Calculated properties

Experimentally, Fe (Fm-3m) has a = 3.63 Å (γ, fcc, phase stable above 906 C) and a density of 7.65 g/cm³ (γ, fcc, high-temperature phase).
Q: What does GGA-PBE give for γ-elemental iron (remark: not the ground state)?
A: The a-axis lattice constant is 3.480 angstrom, the density is 8.804 g/cc and the ⟨dNN⟩ is 2.461 angstrom.

In experiments on PtO2 (Pnnm), a = 4.484, b = 4.539, c = 3.136 Å (experimental value quoted from Range et al. 1987, on the paper's own axes). In experiments on unstrained PtO2 (phase not stated), the density is 10200 kg/m³ (298 K).
Q: What does GGA-PBE give for CaCl2-type platinic oxide (under biaxial strain of +1.2% in the (001) plane)?
A: The a-axis lattice constant is 4.601 angstrom, the lattice constant b is 4.650 angstrom, the unit-cell edge length c is 3.155 angstrom, the density is 11.17 g/cc, the ⟨dNN⟩ is 2.039 angstrom and the distance from platinum to the closest atom in its first coordination shell is 2.039 angstrom.

Q: What does GGA-PBE give for Ge7 Sn1 [Pmm2, no. 25] (under biaxial strain of -1.6% in the (001) plane)?
A: The a-axis lattice constant is 4.079 angstrom, the lattice constant b is 13.42 angstrom, the unit-cell edge length c is 7.248 angstrom, the density is 5.250 g/cc, the ⟨dNN⟩ is 2.496 angstrom and the distance from tin to the closest atom in its first coordination shell is 2.595 angstrom.

Q: What does GGA-PBE give for Al2NP [R3m]?
A: The a-axis lattice constant is 3.481 angstrom, the unit-cell edge length c is 17.47 angstrom, the density is 2.688 g/cc, the ⟨dNN⟩ is 2.040 angstrom, the distance from nitrogen to the closest atom in its first coordination shell is 1.911 angstrom and the largest N–ligand distance in the first coordination shell is 2.077 angstrom.

Q: What does GGA-PBEsol give for As1 Ba1 Fe2 P1 [I4mm, no. 107] (under biaxial strain of -1.5% in the (110) plane)?
A: The a-axis lattice constant is 3.819 angstrom, the unit-cell edge length c is 12.08 angstrom, the density is 6.691 g/cc, the ⟨dNN⟩ is 2.411 angstrom, the distance from barium to the closest atom in its first coordination shell is 3.261 angstrom and the largest Ba–ligand distance in the first coordination shell is 4.167 angstrom.

Q: What does GGA-PBE give for Co10 Ga2 In3 Si1 [Pm, no. 6]?
A: The a-axis lattice constant is 5.138 angstrom, the lattice constant b is 4.096 angstrom, the unit-cell edge length c is 10.10 angstrom and the conventional-cell β is 103.1 deg.

Task: estimate the GGA-PBEsol result for C1 Ge1 Si1 Sn1 [Pmm2, no. 25].
Answer: a-axis lattice constant 3.146 angstrom, lattice constant b 4.040 angstrom, unit-cell edge length c 5.643 angstrom, density 5.358 g/cc and ⟨dNN⟩ 2.105 angstrom

Task: estimate the GGA-PBEsol result for Na2LiS3 [Amm2].
Answer: a-axis lattice constant 5.157 angstrom, lattice constant b 12.74 angstrom, unit-cell edge length c 7.336 angstrom, density 2.055 g/cc, ⟨dNN⟩ 2.449 angstrom and distance from sulfur to the closest atom in its first coordination shell 2.135 angstrom

Task: estimate the PBE+D3(BJ) result for As1 B8 N6 P1 [Pmm2, no. 25] (at p = 4.5 GPa).
Answer: a-axis lattice constant 2.679 angstrom, lattice constant b 12.07 angstrom, unit-cell edge length c 4.760 angstrom, density 2.982 g/cc, ⟨dNN⟩ 1.516 angstrom and distance from nitrogen to the closest atom in its first coordination shell 1.352 angstrom

Q: What does GGA-PBE give for K1 O6 Ta1 Ti2 [P4mm, no. 99] (at p = 10 GPa) (remark: not the ground state)?
A: The a-axis lattice constant is 3.875 angstrom, the unit-cell edge length c is 7.949 angstrom, the density is 5.728 g/cc, the ⟨dNN⟩ is 1.993 angstrom, the distance from potassium to the closest atom in its first coordination shell is 2.663 angstrom and the largest K–ligand distance in the first coordination shell is 2.746 angstrom.

Q: What does GGA-PBEsol give for B2 Co1 Fe2 Mn1 [Cmm2, no. 35]?
A: The a-axis lattice constant is 4.104 angstrom, the lattice constant b is 7.120 angstrom, the unit-cell edge length c is 6.992 angstrom, the density is 8.036 g/cc and the ⟨dNN⟩ is 2.104 angstrom.

Task: estimate the GGA-PBEsol result for O6 Sr2 Ti1 Zr1 [I4/m, no. 87].
Answer: a-axis lattice constant 5.615 angstrom, unit-cell edge length c 8.078 angstrom, density 5.351 g/cc and ⟨dNN⟩ 2.100 angstrom